DFT results

[DFT (r2SCAN)] ordered Hf0.5Ti0.5C (space group P4/mmm): density of states within about 0.4 eV of the Fermi level = 0.133 states/eV per atom
[rSCAN] Nb7Au (space group Im-3m): density of states within about 0.4 eV of the Fermi level = 0.842 states/eV per atom
[WC] α-Sn (space group Fd-3m): density of states within about 0.4 eV of the Fermi level = 0.083 states/eV per atom
[DFT (PBEsol)] Zr2Ir (space group I4/mcm): density of states within about 0.4 eV of the Fermi level = 1.129 states/eV per atom
[DFT (PBE)] CoNi3Al4 (space group Im-3m): density of states within about 0.4 eV of the Fermi level = 0.474 states/eV per atom, spin polarisation near the Fermi level = -13.95 %, largest spin moment on one atom = 0.781 μB
[DFT (PBE)] InW (space group Pm-3m): density of states within about 0.4 eV of the Fermi level = 0.921 states/eV per atom
[DFT (r2SCAN)] CoRuAl2 (space group P4/mmm), superlattice with a 1 + 1 repeat (remark: doubtful): density of states within about 0.4 eV of the Fermi level = 0.486 states/eV per atom
[DFT (PBEsol)] AlAg (space group P4/mmm): density of states within about 0.4 eV of the Fermi level = 0.360 states/eV per atom, highest zone-centre vibration of the computed cell = 268.8 cm⁻¹, energy of mixing from Al and Ag in the Fm-3m structure = -38.00 meV/atom
[DFT (PBEsol)] Y2HfB6 (space group R-3m): density of states within about 0.4 eV of the Fermi level = 0.266 states/eV per atom, shear modulus (Hill average) = 191.8 GPa, Young's modulus (Hill average) = 436.1 GPa, highest zone-centre vibration of the computed cell = 753.1 cm⁻¹, energy of mixing from YB2 and HfB2 in the P6/mmm structure = 33.10 meV/atom, Poisson's ratio (Hill average) = 0.137
[DFT (LDA)] PdAsSe (space group P213): density of states within about 0.4 eV of the Fermi level = 0.430 states/eV per atom
[DFT (PBEsol)] ScNi (space group Pm-3m): density of states within about 0.4 eV of the Fermi level = 0.689 states/eV per atom, shear modulus (Hill average) = 50.76 GPa, Young's modulus (Hill average) = 133.4 GPa, elastic constant C11 = 184.4 GPa, elastic constant C12 = 87.00 GPa, elastic constant C44 = 52.20 GPa
[DFT (LDA)] Si4GeC3 (space group P-43m) (remark: doubtful): density of states within about 0.4 eV of the Fermi level = 0.092 states/eV per atom
[WC] Ru4AlSi3 (space group Im-3m): density of states within about 0.4 eV of the Fermi level = 0.247 states/eV per atom
[WC] TaV (space group Pm-3m): density of states within about 0.4 eV of the Fermi level = 1.528 states/eV per atom
[RPBE] InSn3 (space group I4/mmm) (remark: doubtful: the k-mesh, or the interpolation on it, may be too coarse): density of states within about 0.4 eV of the Fermi level = 0.478 states/eV per atom
[PW91] rock-salt TiN: density of states within about 0.4 eV of the Fermi level = 0.398 states/eV per atom
[LDA (VWN)] Ni3RhAl4 (space group Im-3m): density of states within about 0.4 eV of the Fermi level = 0.497 states/eV per atom
[DFT (PBEsol)] ordered Sr0.5Ca0.5Ga4 (space group Cmmm): density of states within about 0.4 eV of the Fermi level = 0.233 states/eV per atom, highest zone-centre vibration of the computed cell = 247.4 cm⁻¹, energy of mixing from SrGa4 and CaGa4 in the I4/mmm structure = 1.749 meV/atom
[DFT (LDA)] LaCd (space group R-3m): density of states within about 0.4 eV of the Fermi level = 1.063 states/eV per atom
[WC] 9R Li (space group R-3m): density of states within about 0.4 eV of the Fermi level = 0.469 states/eV per atom, Drude plasma energy (mean over directions) = 6.527 eV, Drude plasma energy (in the basal plane) = 6.439 eV, Drude plasma energy (along c) = 6.699 eV, resistivity times mean free path, ρλ (mean over directions) = 9.604 10⁻¹⁶ Ω m², resistivity times mean free path, ρλ (in the basal plane) = 9.734 10⁻¹⁶ Ω m² [expt.: Li (Im-3m): plasma energy = 6.4 eV (by fitting optical data), plasma energy = 6.4 eV (Drude fit to optical data)]
[DFT (PBE)] rock-salt ZrN (space group Fm-3m): density of states within about 0.4 eV of the Fermi level = 0.323 states/eV per atom
[DFT (r2SCAN)] CuIr3 (space group Pm-3m): density of states within about 0.4 eV of the Fermi level = 1.305 states/eV per atom, energy of mixing from Ir and Cu in the Fm-3m structure = 205.2 meV/atom
[DFT (PBEsol)] CsCl-type RuAl: density of states within about 0.4 eV of the Fermi level = 0.773 states/eV per atom, shear modulus (Hill average) = 114.8 GPa, Young's modulus (Hill average) = 293.6 GPa, elastic constant C11 = 339.7 GPa, elastic constant C12 = 161.8 GPa, elastic constant C44 = 136.2 GPa [expt.: shear modulus = 106 GPa (polycrystal, experimental column of Table 8), Young's modulus = 271 GPa (polycrystal, experimental column of Table 8)]
[BLYP] B2 MgAg: density of states within about 0.4 eV of the Fermi level = 0.293 states/eV per atom
[DFT (PBEsol)] pyrite-type OsSe2 (remark: doubtful): density of states within about 0.4 eV of the Fermi level = 0.084 states/eV per atom
[SCAN] fcc Al: density of states within about 0.4 eV of the Fermi level = 0.382 states/eV per atom
[DFT (PBEsol)] B1 ScSe: density of states within about 0.4 eV of the Fermi level = 0.579 states/eV per atom
[LAK] ZnCu (space group R-3m): density of states within about 0.4 eV of the Fermi level = 0.234 states/eV per atom
[DFT (PBEsol)] Fe3Ag (space group Pm-3m): density of states within about 0.4 eV of the Fermi level = 0.983 states/eV per atom, spin polarisation near the Fermi level = -51.96 %, shear modulus (Hill average) = 61.90 GPa, Young's modulus (Hill average) = 166.6 GPa, highest zone-centre vibration of the computed cell = 278.7 cm⁻¹, largest spin moment on one atom = 2.506 μB
[DFT (PBEsol)] L12 TiAl3 (space group Pm-3m): density of states within about 0.4 eV of the Fermi level = 0.538 states/eV per atom, shear modulus (Hill average) = 74.92 GPa, Young's modulus (Hill average) = 183.8 GPa, highest zone-centre vibration of the computed cell = 353.1 cm⁻¹, Poisson's ratio (Hill average) = 0.227, longitudinal speed of sound in a polycrystal = 7.813 km/s [expt.: TiAl3 (tI8, I4/mmm): shear modulus = 93 GPa (polycrystal, average of single-crystal constants); TiAl3 (I4/mmm): Young's modulus = 220 GPa (nanoindentation), Poisson's ratio = 0.196 (ultrasonic pulse echo)]
[DFT (PBEsol)] NiPtAl2 (space group P4/mmm): density of states within about 0.4 eV of the Fermi level = 0.426 states/eV per atom, shear modulus (Hill average) = 56.46 GPa, Young's modulus (Hill average) = 153.9 GPa, highest zone-centre vibration of the computed cell = 378.4 cm⁻¹, Poisson's ratio (Hill average) = 0.362, longitudinal speed of sound in a polycrystal = 5.192 km/s
[DFT (LDA)] Na (space group R-3m): density of states within about 0.4 eV of the Fermi level = 0.473 states/eV per atom